DFT-PBEsol gives PbVO2H (space group P4/mmm, tetragonal) (constrained to the BaVO2H lattice) a lowest optical phonon at the zone centre (negative if imaginary) of -62.00 cm⁻¹.

PET-OMAD-S (machine-learned potential) gives Zn4SeTe3 (space group I-42m) an energy of formation of -0.46 eV per atom.

MACE-MPA-0 (machine-learned potential) predicts that MgCdAl4O8 (space group F-43m) has a transverse speed of sound in a polycrystal of 4.161 km/s and an elastic Debye temperature of 637.3 K.

DFT-PBEsol predicts that Sr2EuCaMg2 (space group I4/mmm, tetragonal) (remark: not the ground state) has a net moment of 1.23 μB per atom.

MGGAC gives Ti3S4Se2 (space group P3m1, trigonal) a density of states within about 0.2 eV of the Fermi level of 0.111 states/eV per atom.

DFT-PBEsol gives BiTeF (space group R-3m, rhombohedral) (remark: without LO-TO splitting) a top optical phonon of 371 cm⁻¹.

GFN1-xTB (tight binding) gives Ga5As4Sb (space group R3m, rhombohedral) a bulk modulus of 56 GPa.

rVV10 predicts that La2SeF2Cl2 (space group R-3m, rhombohedral) (uniaxially strained by +1.2% along [1-100]) has an energy relative to the unstrained cell of 0.917 meV/atom and a uniaxial stress, positive in tension of 1.063 GPa.

PET-OMat-S (machine-learned potential) predicts that Ta5Ru (space group C2/m, monoclinic) (uniaxially strained by +1.5% along [010]) has a lowest optical phonon at the zone centre (negative if imaginary) of 111.5 cm⁻¹.

DFT-r2SCAN gives Sr3Ga2Se6 (space group I4/mmm) a density of 4.793 g/cm³, a mean distance to the nearest neighbour of 2.645 Å, a lattice constant a of 4.899 Å, a lattice constant c of 25.30 Å and a mean distance from the Se site to its first shell of neighbours of 2.519 Å.

MS-B86bl gives aluminium nitride (AlN) (space group F-43m, cubic) (uniaxially strained by +1.5% along [001]) a volume of 10.7 Å³ per atom. When unstrained AlN (P63mc) is measured, the volume is 10.43 Å³/atom (diffraction).

DFT-PBEsol predicts that CaWO4 (space group I41/a) (-1.5% uniaxial strain along [001]) (remark: without LO-TO splitting) has a top optical phonon of 906 cm⁻¹. Experimentally, unstrained CaWO4 (I41/a) has a highest zone-centre phonon of 911 cm⁻¹ (room-temperature Raman scattering).

TM gives TaSi (space group I41md, tetragonal) an energy of formation of -0.22 eV per atom.

DFT-r2SCAN predicts that Pd5Sn (space group C2, monoclinic) has a mean distance from the Pd site to its 12 nearest neighbours of 2.807 Å.

DFT-r2SCAN predicts that LiRuF6 (space group R-3) has a net moment of 0.38 μB per atom.

HSE12 gives AuAlSiSe4 (space group I-4, tetragonal) a calculated band gap of 2.58 eV.